## ordered Sn0.5Si0.375Ge0.125O2 in Imm2
PBE results
formation energy: -1.86 eV per atom

## orthorhombic barium fluoride in Pnma
PBE results
lattice constant a: 6.811 Å
lattice constant b: 4.115 Å
lattice constant c: 8.016 Å
density: 5.183 g/cm³
mean distance to the nearest neighbour: 2.659 Å
shortest distance between two atoms: 2.637 Å
experiment: density = 5.409 g/cm³ (orthorhombic)

## D023 zirconium trialuminide in I4/mmm, (100) surface plane, 8.0 Å film
PBE results
surface energy: 1.69 J/m²

## ZnMg3Cd2O6 in Cm
MACE-MPA-0 (machine-learned potential) results
transverse speed of sound in a polycrystal: 2.594 km/s
elastic Debye temperature: 363.6 K

## AlBN2 in P3m1, (11-20) surface plane, 8.6 Å film
PBE results
computed band gap: 2.68 eV

## WC-type niobium nitride in P-6m2, under +0.75% of biaxial strain in the (0001) plane
TPSS results
density of states within about 0.4 eV of the Fermi level: 0.115 states/eV per atom

## Os in P63/mmc, under +1.5% of biaxial strain in the (0001) plane
PBE results
density of states within about 0.4 eV of the Fermi level: 0.607 states/eV per atom

## ordered BSi6.5Sn7.5 in P1, far pair
LAK results
computed widest gap near the Fermi level: 0.925 eV
computed gap between filled and empty levels: 0.000 eV

## Sc2TiSiO7 in Cm
r2SCAN results
computed widest gap near the Fermi level: 4.609 eV
computed gap between filled and empty levels: 4.609 eV

## ordered Ge2Sn0.5Si0.5N4 in R3m
PET-OMat-S (machine-learned potential) results
formation energy: -0.03 eV per atom

## stishovite (silica), phosphorus atom occupying an oxygen lattice site, 1 in 16
MS2 results
computed widest gap near the Fermi level: 1.518 eV
computed gap between filled and empty levels: 1.366 eV
experiment: undoped SiO2 (P42/mnm): optical gap = 8.75 eV (single crystal, 290 K, optical absorption threshold)

## ordered SnS1.5Se0.5, neutral selenium-on-sulfur antisite defect (site 1 of 3) in a sheet, 36-atom cell
HSE03 results
electron affinity: 5.10 eV

## ordered In0.5Ga0.5Se in P63mc, sheet, 2 layers
PBE+D3(BJ) results
mean distance to the nearest neighbour: 2.572 Å
height between the outermost atoms: 13.34 Å
mean spacing of the layers: 8.214 Å

## ordered Ge0.5Si2.5N4 in I-4, carbon atom occupying a nitrogen lattice site (next to 1 Ge and 2 Si), 1 in 16
PBE+D3(BJ) results
remark: doubtful: it includes the strain energy of another functional's geometry
substitution energy: 2.97 eV

## ThCu2Si2 in I4/mmm, neutral Cu-on-Si antisite, 25-atom cell
AM05 results
density of states within about 0.4 eV of the Fermi level: 0.300 states/eV per atom

## indium monoselenide in R3m, sheet, 3 layers
optB88-vdW results
cleavage energy: 0.29 J/m²